PbBiO2Cl in Cmcm by r2SCAN → unit-cell parameter a 5.649 angstrom, b lattice parameter 12.50 angstrom, lattice parameter c 5.592 angstrom, D_calc 8.136 g/cm³, average distance from each atom to its closest neighbor 2.481 angstrom; vs lab value: a = 5.627, b = 12.425, c = 5.575 Å (diffraction, on the paper's own axes), density 8.16 g/cm³ (perite)
K2NaH2F in Cm, +2.4% biaxial strain in the (001) plane by r2SCAN → unit-cell parameter a 19.84 angstrom, b lattice parameter 3.814 angstrom, lattice parameter c 6.456 angstrom, D_calc 1.769 g/cm³, average distance from each atom to its closest neighbor 2.550 angstrom, shortest center-to-vertex distance in the K coordination polyhedron 2.579 angstrom
CsAlH2 (cesium aluminum hydride) in Cmcm by HSE06 → unit-cell parameter a 6.072 angstrom, b lattice parameter 13.03 angstrom, lattice parameter c 4.852 angstrom, D_calc 2.800 g/cm³, average distance from each atom to its closest neighbor 2.009 angstrom
Mg2Cd2STe3 in Cm, at p = 0.5 GPa by r2SCAN → unit-cell parameter a 14.80 angstrom, b lattice parameter 4.451 angstrom, lattice parameter c 7.702 angstrom, D_calc 4.580 g/cm³, average distance from each atom to its closest neighbor 2.650 angstrom, shortest center-to-vertex distance in the Mg coordination polyhedron 2.529 angstrom
GaVO4 (gallium vanadium oxide) in I-4 by HSE06 (remark: doubtful: two programs disagree under PBEsol) → unit-cell parameter a 5.564 angstrom
In4N3P in Cm by r2SCAN → unit-cell parameter a 13.62 angstrom, b lattice parameter 3.695 angstrom, lattice parameter c 6.392 angstrom, D_calc 6.195 g/cm³, average distance from each atom to its closest neighbor 2.221 angstrom, angle β between the conventional lattice vectors a and c 117.4 °
NbCoSi (niobium cobalt silicide) in F-43m, +1.5% uniaxial strain parallel to [111] by r2SCAN → unit-cell parameter a 5.609 angstrom, D_calc 6.774 g/cm³, average distance from each atom to its closest neighbor 2.420 angstrom, shortest center-to-vertex distance in the Si coordination polyhedron 2.419 angstrom, maximum first-shell bond length around silicon 2.459 angstrom, mean lateral strain ε_lat -0.387 %
ZrIr2SSe5 in Cm, at 3 GPa by r2SCAN+rVV10 → unit-cell parameter a 13.17 angstrom, b lattice parameter 3.627 angstrom, lattice parameter c 7.883 angstrom, D_calc 8.305 g/cm³, average distance from each atom to its closest neighbor 2.467 angstrom, shortest center-to-vertex distance in the Se coordination polyhedron 2.481 angstrom
LiTaF6 in Fm-3m by HSE06 → unit-cell parameter a 7.868 angstrom, D_calc 4.117 g/cm³, average distance from each atom to its closest neighbor 1.920 angstrom
Ba-Cd compound Ba4Cd in P-1 by r2SCAN → unit-cell parameter a 4.342 angstrom, b lattice parameter 8.165 angstrom, lattice parameter c 8.163 angstrom, D_calc 4.085 g/cm³, average distance from each atom to its closest neighbor 3.619 angstrom, mean Ba–neighbor distance (2 nearest neighbors) 3.620 angstrom
Rb3CdH5 (rubidium cadmium hydride) in I4/mcm, +2.4% (001) biaxial strain by r2SCAN → unit-cell parameter a 8.150 angstrom, lattice parameter c 11.94 angstrom, D_calc 3.130 g/cm³, average distance from each atom to its closest neighbor 2.325 angstrom, shortest center-to-vertex distance in the Rb coordination polyhedron 2.904 angstrom, maximum first-shell bond length around rubidium 3.391 angstrom
Sn2Si3C4Ge in R3m, at p = 1.5 GPa by r2SCAN → unit-cell parameter a 3.405 angstrom, lattice parameter c 42.87 angstrom, D_calc 5.121 g/cm³, average distance from each atom to its closest neighbor 2.004 angstrom, shortest center-to-vertex distance in the Sn coordination polyhedron 2.123 angstrom, maximum first-shell bond length around tin 2.216 angstrom
B3 AlSb, at p = 1 GPa by r2SCAN → unit-cell parameter a 6.148 angstrom, D_calc 4.251 g/cm³, average distance from each atom to its closest neighbor 2.662 angstrom, shortest center-to-vertex distance in the Al coordination polyhedron 2.662 angstrom, maximum first-shell bond length around aluminum 2.662 angstrom, ΔV/V -1.707 %; vs lab value: AlSb (cubic, F-43m) at ambient pressure: density 4.26 g/cm³ (298 K); AlSb (zincblende, F-43m) at ambient pressure: a = 6.136 Å (298 K)
β-SeO2 by r2SCAN+D3(BJ) → unit-cell parameter a 5.088 angstrom, b lattice parameter 4.497 angstrom, lattice parameter c 7.425 angstrom, D_calc 4.338 g/cm³, average distance from each atom to its closest neighbor 1.684 angstrom, mean Se–neighbor distance (3 nearest neighbors) 1.745 angstrom; vs lab value: SeO2 (selenolite, P42/mbc): density 4.162 g/cm³
GeSi7C2 in R3m, -3% (0001) biaxial strain by PBEsol → unit-cell parameter a 3.437 angstrom, lattice parameter c 45.55 angstrom, D_calc 3.135 g/cm³, average distance from each atom to its closest neighbor 2.106 angstrom, shortest center-to-vertex distance in the Si coordination polyhedron 1.891 angstrom, maximum first-shell bond length around silicon 2.345 angstrom
K2Zn2AsSb in P-6m2 by r2SCAN → unit-cell parameter a 4.384 angstrom, lattice parameter c 10.38 angstrom, D_calc 3.899 g/cm³, average distance from each atom to its closest neighbor 2.875 angstrom
AlB2N3 in Imm2, at p = 2 GPa by r2SCAN → unit-cell parameter a 2.718 angstrom, b lattice parameter 8.160 angstrom, lattice parameter c 3.906 angstrom, D_calc 3.474 g/cm³, average distance from each atom to its closest neighbor 1.612 angstrom, shortest center-to-vertex distance in the B coordination polyhedron 1.569 angstrom
TaNbAsP in Pc, +1.5% (010) biaxial strain by r2SCAN → unit-cell parameter a 4.874 angstrom, b lattice parameter 4.764 angstrom, lattice parameter c 6.357 angstrom, D_calc 9.246 g/cm³, average distance from each atom to its closest neighbor 2.566 angstrom, shortest center-to-vertex distance in the P coordination polyhedron 2.556 angstrom
RbLiZnO2 in I-4m2 by r2SCAN → unit-cell parameter a 3.488 angstrom, lattice parameter c 11.50 angstrom, D_calc 4.506 g/cm³, average distance from each atom to its closest neighbor 2.213 angstrom, mean Rb–neighbor distance (22 nearest neighbors) 3.343 angstrom
NaBa4CuC2O10 in I-42m, at p = 12 GPa by r2SCAN → unit-cell parameter a 5.611 angstrom, lattice parameter c 14.79 angstrom, D_calc 5.848 g/cm³, average distance from each atom to its closest neighbor 1.774 angstrom, shortest center-to-vertex distance in the O coordination polyhedron 1.277 angstrom, maximum first-shell bond length around oxygen 1.800 angstrom
InGa3P4 in Pmm2 by r2SCAN → unit-cell parameter a 3.926 angstrom, b lattice parameter 7.877 angstrom, lattice parameter c 5.569 angstrom, D_calc 4.318 g/cm³, average distance from each atom to its closest neighbor 2.384 angstrom, mean Ga–neighbor distance (4 nearest neighbors) 2.374 angstrom
SnSi2 (tin silicide) in I4_1/amd, -0.8% (110) biaxial strain by r2SCAN → unit-cell parameter a 4.097 angstrom, lattice parameter c 17.41 angstrom, D_calc 3.975 g/cm³, average distance from each atom to its closest neighbor 2.458 angstrom, shortest center-to-vertex distance in the Si coordination polyhedron 2.403 angstrom, maximum first-shell bond length around silicon 2.568 angstrom
Sn2Ge3Se2Te3 in R3m by r2SCAN → unit-cell parameter a 4.196 angstrom, lattice parameter c 55.38 angstrom, D_calc 5.877 g/cm³, average distance from each atom to its closest neighbor 2.831 angstrom
MgZn3Se3Te in Amm2 by r2SCAN → unit-cell parameter a 4.137 angstrom, b lattice parameter 8.283 angstrom, lattice parameter c 11.71 angstrom, D_calc 4.843 g/cm³, average distance from each atom to its closest neighbor 2.487 angstrom, shortest center-to-vertex distance in the Mg coordination polyhedron 2.568 angstrom